Simulation summary

[r2SCAN+rVV10] Hg₂Mo₂TeO₉ [P2₁/c, No. 14]: shear modulus = 24 GPa, Young's modulus = 62 GPa
[r2SCAN+rVV10] Na₂MgBr₄ [Cmmm, No. 65]: shear modulus = 12 GPa, Young's modulus = 30 GPa
[DFT-r2SCAN] Sc6OsO12 [R-3]: shear modulus = 77 GPa, Young's modulus = 203 GPa
[r2SCAN+rVV10] (N₃S₄)(NO₃) [P2₁/c, No. 14]: shear modulus = 7 GPa, Young's modulus = 19 GPa
[DFT-r2SCAN] Gd₇YGa₈O₂₄ [Cm, No. 8]: shear modulus = 91 GPa, Young's modulus = 236 GPa
[r2SCAN+rVV10] γ′-gallium(II) selenide: shear modulus = 20 GPa, Young's modulus = 50 GPa
[DFT-r2SCAN] MgGaAlTe₄ [I4̄, No. 82]: shear modulus = 17 GPa, Young's modulus = 43 GPa
[DFT-r2SCAN] Ga4SnO7 [Pmn21]: shear modulus = 26 GPa, Young's modulus = 64 GPa
[r2SCAN+rVV10] scheelite-type BaWO4 [I41/a]: shear modulus = 27 GPa, Young's modulus = 71 GPa
[r2SCAN+U+rVV10] MnSnI₄ [C2/m, No. 12]: shear modulus = 9 GPa, Young's modulus = 22 GPa
[DFT-PBEsol] Mg2HgCdS4 [I-42m]: shear modulus = 17 GPa, Young's modulus = 47 GPa
[r2SCAN+rVV10] Hg₂CdTe₂S [Cc, No. 9]: shear modulus = 14 GPa, Young's modulus = 38 GPa
[DFT-r2SCAN] rhombohedral Sb2Te3 [R-3m]: shear modulus = 15 GPa, Young's modulus = 36 GPa [experimental value: shear modulus 18 GPa (polycrystal, 300 K, resonant ultrasound), Young's modulus 45 GPa (polycrystal, 300 K, resonant ultrasound)]
[DFT-PBEsol] TaV₃C [Pnma, No. 62]: shear modulus = 137 GPa, Young's modulus = 347 GPa
[r2SCAN+rVV10] MnPS3 [C2/m]: shear modulus = 19 GPa, Young's modulus = 48 GPa
[r2SCAN+rVV10] OsGa₁₅Bi₈P₈ [C2, No. 5]: shear modulus = 33 GPa, Young's modulus = 84 GPa